Calculated properties

r2SCAN+U gives Ni7P6O24 in P-1 a B_0 of 108 GPa.
r²SCAN predicts that Ni4Fe in P4/mmm has a B_0 of 212 GPa.
r²SCAN predicts that Rb2AsS3 in P2_1/c has a B_0 of 10 GPa.
r²SCAN gives ZrCa2O4 in Pbam a B_0 of 134 GPa.
r²SCAN predicts that NiLaSi in I4_1md has a B_0 of 97 GPa.
r2SCAN+rVV10 gives SbAsTeSe2 in R3m a B_0 of 37 GPa.
r²SCAN predicts that Y2TeS in R3m has a B_0 of 79 GPa.
r2SCAN+rVV10 gives cyclodecasulfur (sulfur) a B_0 of 12 GPa. In the lab, S (orthorhombic, Fddd) shows a bulk modulus of 7.7 GPa.
r²SCAN predicts that NiMn2VP2 in Pmc2_1 has a B_0 of 118 GPa.
r²SCAN gives Ba2Ti6O13 in C2/m a B_0 of 142 GPa.
r²SCAN predicts that eitelite Na2MgC2O6 has a B_0 of 76 GPa. Experimentally, Na2MgC2O6 (R-3) has a bulk modulus of 71.1 GPa (single crystal, synchrotron single-crystal XRD in a diamond-anvil cell to 13.7 GPa).
r²SCAN gives Y2OSe2 in C2/m a B_0 of 58 GPa.
r²SCAN gives Fe2BaP2 in I4/mmm a B_0 of 63 GPa.
r²SCAN gives CrTe5 in P2/m a B_0 of 30 GPa.
r2SCAN+rVV10 gives Al2SiTe in I-42d a B_0 of 60 GPa.
r2SCAN+rVV10 predicts that Pb2Rb2S3 in I2_13 has a B_0 of 12 GPa.
r²SCAN gives AlCuTeS in I2_12_12_1 a B_0 of 67 GPa.
r²SCAN gives Y3Gd5O12 in I2_12_12_1 a B_0 of 144 GPa.
r²SCAN gives L21 AlMnRh2 a B_0 of 198 GPa.
r²SCAN gives Ba3Si2As4 in C2/c a B_0 of 41 GPa.
r2SCAN+rVV10 predicts that delta-yttrium sulfide has a B_0 of 74 GPa.
r²SCAN predicts that Ti3Si2 in P4/mbm has a B_0 of 153 GPa.
r2SCAN+rVV10 gives AlGaMgSe4 in I-4 a B_0 of 41 GPa.
r2SCAN+U predicts that Li2CrO3 in C2/c has a B_0 of 92 GPa.
r2SCAN+U predicts that thortveitite-type manganese pyrophosphate has a B_0 of 126 GPa.
r²SCAN predicts that ThTi2O6 (thorium titanate) in P-31m has a B_0 of 188 GPa.
r²SCAN gives Ni3La4Ge in Pmm2 a B_0 of 59 GPa.
r²SCAN gives NiLaLi in Cmcm a B_0 of 30 GPa.
r²SCAN predicts that ZrAs in Fm-3m has a B_0 of 126 GPa.
r²SCAN gives 4H-SiC in P63mc a B_0 of 228 GPa. Measurements on it find a bulk modulus of 220 GPa (4H, 300 K, adiabatic, from measured elastic constants).
r²SCAN predicts that Al8Fe4Sc in I4/mmm has a B_0 of 123 GPa.
r²SCAN predicts that Cr3Cu3Te8 in R-3m has a B_0 of 61 GPa.